First-principles data

ScBiSeTe2, two-dimensional crystal, uniaxial ε = +1.2% along the shortest lattice translation
functional: HSEsol
calculated lowest direct band-gap energy E_dir: 1.414 eV

Al2In3As5 (I-4m2), in the In3Al2P5 lattice
functional: AM05
calculated lowest direct band-gap energy E_dir: 0.997 eV

hexagonal BN
functional: HSE06@PBE
calculated lowest direct band-gap energy E_dir: 4.855 eV
measured: BN (hexagonal (h-BN), P63/mmc): smallest direct gap = 6.45 eV (film, doped, 300 K, photocurrent excitation spectroscopy)

TiO2 (P4_2/mnm), in the GeO2 lattice
functional: PBE0
calculated lowest direct band-gap energy E_dir: 4.401 eV
measured: unstrained TiO2 (rutile, P42/mnm): smallest direct gap = 3.2 eV

Re2AuNaO8 (I-4)
functional: HSE06
calculated lowest direct band-gap energy E_dir: 2.609 eV

SiC (P-6m2), ε_biax = +1.2% in the (0001) plane
functional: HSE06@PBE
calculated lowest direct band-gap energy E_dir: 2.536 eV
measured: unstrained SiC (cubic, F-43m): smallest direct gap = 6.0 eV (300 K)

cubic LaAlO3 (Pm-3m), +1% uniaxial strain along [110]
functional: SCAN
calculated lowest direct band-gap energy E_dir: 4.004 eV
measured: unstrained LaAlO3 (perovskite, R-3c): band gap = 5.6 eV

Ba2TiSnO6 (P4/mmm), +3% biaxial strain in the (001) plane
functional: PBEsol0
calculated lowest direct band-gap energy E_dir: 4.063 eV

GaInO3 (R-3)
functional: HSE06@PBE
calculated lowest direct band-gap energy E_dir: 3.480 eV
measured: GaInO3 (β-Ga2O3 type, C2/m): band gap = 3.3 eV (approximate)

Hf2PbSnO6 (Amm2), ε_biax = -1% in the (010) plane
functional: GLLB-SC
calculated lowest direct band-gap energy E_dir: 4.208 eV

InAlSb2 (P-4m2)
functional: HSE06@PBE
calculated lowest direct band-gap energy E_dir: 1.343 eV

cubic AlP
functional: LAK
calculated lowest direct band-gap energy E_dir: 4.402 eV
measured: smallest direct gap = 3.63 eV (zincblende, at zone centre, extrapolated to 0 K)

AlGa5P6 (P3m1)
functional: PBE
calculated lowest direct band-gap energy E_dir: 1.463 eV

SrTiO3 (R3m)
functional: LDA
calculated lowest direct band-gap energy E_dir: 2.220 eV
measured: SrTiO3 (cubic perovskite, Pm-3m): smallest direct gap = 3.77 eV (single crystal, 300 K, spectroscopic ellipsometry)

GeS, two-dimensional crystal
functional: PBEsol
calculated lowest direct band-gap energy E_dir: 1.440 eV

SiCO4 (P2), ε_biax = +4.5% in the (001) plane
functional: PBEsol+D3(BJ)
calculated lowest direct band-gap energy E_dir: 5.905 eV

Al2Ga4P3As3 (P1)
functional: r2SCAN+D3(BJ)-ATM
calculated lowest direct band-gap energy E_dir: 1.879 eV

InAgSeS (I2_12_12_1)
functional: r²SCAN
calculated lowest direct band-gap energy E_dir: 0.620 eV

Sn5Ge3O8 (Imm2), +2.25% (001) biaxial strain, out-of-plane dimension fixed
functional: r²SCAN
calculated lowest direct band-gap energy E_dir: 1.095 eV

Ga5InAs6 (R3), in the InGa5P6 lattice
functional: PBEsol+D3
calculated lowest direct band-gap energy E_dir: 0.977 eV

AgH4GaO4 (P2/m)
functional: HSE06@PBE
calculated lowest direct band-gap energy E_dir: 2.803 eV

Nb2LiKO6 (R3)
functional: WC
calculated lowest direct band-gap energy E_dir: 2.539 eV

GaP (R-3m)
functional: PBE+D3
calculated lowest direct band-gap energy E_dir: 1.157 eV
measured: GaP (F-43m): smallest direct gap = 2.88 eV (0 K, optical absorption)

antifluorite Rb2Se, at a pressure of 4 GPa
functional: GW (G0W0 from PBE)
calculated lowest direct band-gap energy E_dir: 4.212 eV

TiSiO4 (P6_3mc), ε_biax = +0.5% in the (0001) plane
functional: HSE06
calculated lowest direct band-gap energy E_dir: 5.761 eV

GeBiSbTe4 (R3m)
functional: r²SCAN
calculated lowest direct band-gap energy E_dir: 0.424 eV
measured: GeBiSbTe4 (trigonal, R-3m): band gap = 0.2 eV

FeSi-type RuSi (P213)
functional: HSE06
remark: doubtful: the step to a band edge, which was taken from another method's bands, may not hold here
calculated lowest direct band-gap energy E_dir: 0.802 eV
measured: band gap = 0.31 eV (activated resistivity)

HgCd5STe5 (Cm)
functional: PBE0@PBE
calculated lowest direct band-gap energy E_dir: 1.750 eV

AlGaSc2N4 (P3m1), at a pressure of 3 GPa
functional: HSE06
calculated lowest direct band-gap energy E_dir: 3.695 eV

Hf2SSe3 (P3m1), ε_biax = -2% in the (0001) plane
functional: rev-vdW-DF2
remark: doubtful: the gap is so narrow that the bands may be crossed or inverted
calculated lowest direct band-gap energy E_dir: 1.168 eV
measured: unstrained Hf2SSe3 (alloy, P-3m1): band gap = 1.35 eV (300 K, optical absorption edge)

SiGe (P2_1/m), ε_biax = -2% in the (001) plane
functional: PBEsol
remark: doubtful: the gap is so narrow that the bands may be crossed or inverted
calculated lowest direct band-gap energy E_dir: 0.076 eV

Ba2H3NO6 (P-62m), in the Sr2H3NO6 lattice
functional: GW (G0W0 from PBE)
calculated lowest direct band-gap energy E_dir: 5.154 eV